Calculations on ordered Sn₀.₂₅Si₀.₇₅O₂ (C2) with DFT-r2SCAN yield an ε_s of 4.6.
With DFT-PBEsol, we obtain for a (112̄0)-oriented surface of ordered HgS₀.₅Se₀.₅ (P3m1) (6.4 Å thick) an ionization energy of 5.67 eV.
With MACE-MPA-0 (machine-learned potential), we obtain for hcp Re (P63/mmc) a volume per atom of 15.2 Å^3/atom. Experimentally, it has a volume of 14.71 Å³/atom (diffraction).
Calculations on a (001)-oriented surface of B33 NiZr (8.0 Å thick) with DFT-PBE yield an electron work function of 3.88 eV.
Calculations on a (100) film of Pt2GeSi (about 8 Å thick ({110} on the underlying tetragonal axes)) with RPBE yield an electron work function of 4.73 eV.
With PET-OMat-S (machine-learned potential), we obtain for K₅CsCl₆ (C2/m) an incompressibility of 15 GPa.
Calculations on Mn substituting for Ni in NiCu2 (Fm-3m) (1 in 8) with DFT-PBEsol (remark: doubtful: the moment doesn't fit the electron count, so bands are partly filled on this k-mesh) yield a calculated E_gap (HOMO-LUMO) of 0.000 eV.
Calculations on a 2D slab of Sn₃S₂TeSe₃ with PET-OMat-S (machine-learned potential) yield a formation energy of -0.29 eV atom⁻¹.
Calculations on CoCuSi4 (R-3m) with DFT-PBEsol yield an average DOS within approximately ±0.2 eV of the Fermi level of 0.267 states/eV per atom.
With MS2, we obtain for Al₉AuPd₅ (P31m) (distant dopant pair) an average DOS within approximately ±0.4 eV of the Fermi level of 0.220 states/eV per atom.
With DFT-r2SCAN, we obtain for MnP-type NiSi (Pnma) (remark: doubtful: it includes the strain energy of another functional's geometry) a formation energy of -0.46 eV atom⁻¹. In the lab, NiSi (Pnma) shows a formation enthalpy of -20.6 kcal/mol (298 K).
Calculations on a neutral missing carbon atom (next to 3 C) in SiC (Cm) (30-site supercell) with GFN1-xTB (tight binding) yield an average DOS within approximately ±0.4 eV of the Fermi level of 0.176 states/eV per atom.
Calculations on a neutral missing zirconium atom (next to 2 C and 4 N) in Zr₃CN₂ (P1̄) (24-site supercell) with DFT-PBE yield an average DOS within approximately ±0.4 eV of the Fermi level of 0.203 states/eV per atom.
Calculations on a (100)-oriented surface of B₂Te₅ (I4/m) (8.0 Å thick) with DFT-PBEsol (remark: doubtful: it includes the strain energy of another functional's geometry) yield a γ_surf of 0.23 J m-2.
Calculations on GaLiGe (P6₃mc) with DFT (LDA) (remark: doubtful: it includes the strain energy of another functional's geometry) yield a formation energy of -0.32 eV atom⁻¹.
Calculations on a (101̄0)-oriented surface of wurtzite InSb (3.9 Å thick) with DFT (LDA) yield an ionization energy of 5.02 eV. In the lab, InSb (F-43m) shows an ionisation energy of 4.8 eV (photoemission threshold).
With MACE-MPA-0 (machine-learned potential), we obtain for TiCr2Si6 (C222) a formation energy of -0.39 eV atom⁻¹.
Calculations on a silicon atom occupying an aluminum lattice site in AlZn (R3̄m) (sublattice concentration 1/16) with DFT-PBE yield a unit-cell parameter a of 2.855 angstrom, a lattice constant c of 13.48 angstrom, an average bond length at the dopant site (12 nearest neighbors) of 2.817 angstrom and a lattice volume change on a per-atom basis of -0.248 %.
Calculations on a neutral missing calcium atom in Ni₂HfCaC₂ (P4̄m2) (24-site supercell) with DFT (LDA) yield an average DOS within approximately ±0.4 eV of the Fermi level of 0.518 states/eV per atom.
Calculations on an arsenic atom occupying a sulfur lattice site (site 1 of 4) in MoW₂NbS₈ (P6̄m2) (sublattice concentration 1/24) with PBE+D3(BJ) yield a unit-cell parameter a of 3.195 angstrom, a lattice constant c of 23.95 angstrom, an average bond length at the dopant site (3 nearest neighbors) of 2.552 angstrom and a lattice volume change on a per-atom basis of 0.046 %.
With DFT-PBEsol, we obtain for ordered In₀.₂₅Ga₀.₂₅Al₀.₅Sb (Pm) (remark: doubtful: the gap is so narrow that the bands may be inverted) a hole effective mass m_h* harmonically averaged over directions of 0.082 m0.
With DFT-r2SCAN, we obtain for a (100)-oriented surface of ordered GaSe₀.₅S₀.₅ (Pmn2₁) (9.3 Å thick) an ionization energy of 5.42 eV.
With DFT-PBE, we obtain for an indium atom occupying a gold lattice site (site 3 of 3) in ZnAu₃ (R2) (doped with 8.33% indium) a unit-cell parameter a of 17.37 angstrom, a b lattice parameter of 5.643 angstrom, a lattice constant c of 5.711 angstrom, an average bond length at the dopant site (12 nearest neighbors) of 2.939 angstrom and a lattice volume change on a per-atom basis of 2.160 %.
Calculations on RuPd (P4/mmm) with PET-OMAD-S (machine-learned potential) yield a θ_D^el of 443.3 K.